Computed values

ordered LaI2.25Br0.75 (space group P1) was studied in DFT-HSE06, where its calculated band gap equals 3.44 eV.
Cs5AuSn4 (space group P4/n) was studied in DFT-HSE06, where its calculated band gap equals 1.00 eV.
Experimentally, Tl2CdSnSe4 (I-42m) has a band gap of 1.39 eV (optical). Tl2CdSnSe4 (space group P4/nbm) was studied in r2SCAN+rVV10, where its calculated band gap equals 0.64 eV.
Within r2SCAN+U, KCo2F6 (space group Pmn21) is found to have a calculated band gap of 1.19 eV.
Within DFT-HSE06, CsSc5S8 (space group C2/m) is found to have a calculated band gap of 2.54 eV.
Sr2RhH5 (space group I4mm) was studied in QSGW, where its calculated band gap equals 2.09 eV.
LuSbO4 (space group P2/c) was studied in DFT-HSE06, where its calculated band gap equals 4.37 eV.
Within DFT-r2SCAN, RbNbO3 (space group I4/m) is found to have a calculated band gap of 4.34 eV.
Within DFT-HSE06, RbSrLaI6 (space group P312) is found to have a calculated band gap of 4.28 eV.
PbO·2H2O (space group Cmc21) was studied in DFT-HSE06, where its calculated band gap equals 3.05 eV.
Within DFT-r2SCAN, TiTaCo4Al2 (space group P4/mmm) is found to have a calculated band gap of 0.00 eV.
SrEuAuAs (space group F-43m) was studied in DFT-PBE, where its calculated band gap equals 0.00 eV.